Simulation summary

crystal  symmetry  system  method  result  expt.
magnetite (Fe3O4)  Fd-3m, #227  [110]–[001] shear strain: +3%  HSE06  largest local magnetic moment (spin contribution) 4.124 μ_B  unstrained Fe3O4 (Fd-3m): ordered moment 3.82 μB (for Fe, A site, polarized neutron diffraction)
La6IrO12  R-3, #148  +2% equibiaxial strain in (0001)  r2SCAN  largest local magnetic moment (spin contribution) 1.661 μ_B; median photon energy of the optical transitions 6.870 eV; ΔE vs. the undeformed cell 8.129 meV per atom; mean in-plane normal stress in the tension-positive convention 4.133 GPa  -
RbFeCl3  Pm-3m  -  LDA+U  largest local magnetic moment (spin contribution) 3.590 μ_B  RbFeCl3 (P63/mmc): ordered moment 2 μB (for Fe, 1.6 K, neutron powder diffraction)
HoSCl  Pmmn, #59  at 8 gigapascals  r2SCANh  largest local magnetic moment (spin contribution) 3.929 μ_B  -